DFT results

Within r2SCAN, the (10-10) surface of Y3Mg [P63/mmc] is found to have a work function of 3.38 eV.

Within r2SCAN, InRbTe2 [I-42d, No. 122] is found to have a net magnetic moment μ of 0.00 Bohr magnetons per atom.

Within r2SCAN, ordered CuIn0.75Al0.25Se2 [P1, No. 1] is found to have a compression modulus of 64 GPa.

Within r2SCAN, a (1 1 1)-oriented surface of L12 PtFe3 [Pm-3m, No. 221] (remark: on (111), next to Fe) is found to have an EFS(H2S dissociation, adjacent fragments, r²SCAN) of -2.48 eV.

Within r2SCAN, a (1 1 0)-oriented surface of Au8Ag [I4/mmm, No. 139] is found to have a work function of 5.05 eV.

Within r2SCAN, BeCu2GeSe4 [I-42m, No. 121] is found to have a volume per atom of 20.3 Å^3/atom.

Within r2SCAN, a (0 0 1)-oriented surface of Au3Cu2 [I4/mmm, No. 139] is found to have a work function of 4.92 eV.

Within r2SCAN+rVV10, Nb2Se3 [P21/m] is found to have a compression modulus of 81 GPa.

Nb3HfC4 [C2/m, No. 12] was studied in r2SCAN, where its density ρ equals 9.10 g/cm3, its E_hull (compound itself excluded from the hull) equals 4 meV/atom, its atomisation energy per atom equals 7.77 eV per atom and its total DOS at the Fermi energy equals 0.34 per eV per atom.

V3GaO8 [P21/m, No. 11] was studied in HSE06, where its volume per atom equals 11.3 Å^3/atom.

A (0 1 1)-oriented surface of Ru9CoMn3 [P1, No. 1] was studied in r2SCAN, where its surface energy equals 2.41 J/m².

A (10-14)-oriented surface of Al3ZnHf2 [R-3m, No. 166] was studied in r2SCAN, where its surface energy equals 2.01 J/m².

ZnBe3Te4 [I-42m] was studied in HSE06, where its computed min. direct gap equals 2.73 eV and its computed band gap with SOC equals 2.42 eV.

An interstitial iron atom in ordered Hf0.75Zr0.25N [P63/mmc, No. 194] was studied in r2SCAN, where its binding energy Eb of one inserted Fe atom equals -6.53 eV, its volume change on inserting one Fe atom equals 17.6 Å^3 and its Fe-induced change in net cell magnetic moment (one atom added) equals 0.00 Bohr magnetons.

SnZrY [I4/mmm, No. 139] was studied in r2SCAN+rVV10, where its ΔEf equals -0.70 eV per atom.

Within r2SCAN, Ce2NBr [P63/mmc, No. 194] is found to have a volume per atom of 22.1 Å^3/atom.

Within HSE06+D3, ordered Cd0.2Zn0.8S [P3m1, No. 156] is found to have a computed min. direct gap of 2.66 eV, a computed band gap with SOC of 2.63 eV, a density ρ of 4.39 g/cm3 and an E_hull (compound itself excluded from the hull) of 21 meV/atom. As measured, Cd0.2Zn0.8S (alloy, F-43m) has a band gap of 3.25 eV (film, 190 nm, optical absorption).

PKU-5 (Al4B6O15) was studied in HSE06, where its computed min. direct gap equals 7.93 eV, its density ρ equals 2.79 g/cm3 and its E_hull (compound itself excluded from the hull) equals -5 meV/atom.

Within PBEsol, a dilute Sn impurity in Hf4N3 [R3m, No. 160] is found to have a heat of solution of tin on the hafnium sublattice of 1.58 eV, an enthalpy of solution of Sn substituting for Hf at the solubility limit of 2.36 eV and a relaxation volume of Sn on the Hf site of 2.2 Å^3.

Within r2SCAN+rVV10, tetragonal PTO is found to have a density ρ of 7.96 g/cm3, an E_hull (compound itself excluded from the hull) of -40 meV/atom and an atomisation energy per atom of 5.91 eV per atom. In the lab, PbTiO3 (P4mm) shows a density of 8.014 g/cm³ (perovskite, from unit-cell volume).

GaNi2Sc [Fm-3m, No. 225] was studied in r2SCAN+rVV10, where its volume per atom equals 13.3 Å^3/atom. In experiments on it, the volume is 13.67 Å³/atom (diffraction).

Within HSE06, MgAl2O4 spinel [Fd-3m] is found to have a ΔEf of -3.10 eV per atom. When it is measured, the formation enthalpy is -2299 kJ/mol, or -3.404 eV/atom (298 K, NIST-JANAF thermochemical tables).

Within PBEsol against the same mixture relaxed again, La3SiN [Pnma, No. 62] (compare: mixture) is found to have a formation energy with respect to competing phases (PBEsol) of 26 meV/atom.

Within r2SCAN, La2AuP2O [C2/m] is found to have a volume per atom of 21.2 Å^3/atom.

The (110) surface of Pd7Au [Fm-3m] was studied in r2SCAN, where its work function equals 4.88 eV.

Ni6CaGe4 [P-6m2, No. 187] was studied in r2SCAN, where its shear modulus equals 58 GPa and its Young's modulus E equals 153 GPa.

Within r2SCAN+rVV10, ordered AgAlTe1.5S0.5 [C2, No. 5] is found to have a shear modulus of 17 GPa and a Young's modulus E of 46 GPa.

Within r2SCAN, SnInCuSe4 [I-4, No. 82] (temperature: 300, doping: 20) is found to have a Nv*K* for electrons (n = 10²⁰ cm⁻³, T = 300 K) of 0.5, a ratio of the maximum n-type power factor along the best axis to the worst-axis power factor at the same carrier concentration and 300 K of 1.3, a Fermi surface complexity factor at room temperature for a hole concentration of 10²⁰ cm⁻³ of 2.8 and a ratio of the maximum p-type power factor along the best axis to the worst-axis power factor at the same carrier concentration and 300 K of 1.0.

orthorhombic dicalcium germanide was studied in r2SCAN+rVV10, where its density ρ equals 3.08 g/cm3, its E_hull (compound itself excluded from the hull) equals -75 meV/atom and its atomisation energy per atom equals 3.56 eV per atom.

ZnBa3O4 [R-3c, No. 167] was studied in r2SCAN, where its net magnetic moment μ equals 0.00 Bohr magnetons per atom.

A (10-14)-oriented surface of Zr2CN [R-3m, No. 166] was studied in RPBE, where its ΔE_O (RPBE) equals 0.029 eV.

A (1 0 1)-oriented surface of Nb3Ho2Si4 [Pnma, No. 62] was studied in r2SCAN, where its surface energy equals 1.92 J/m².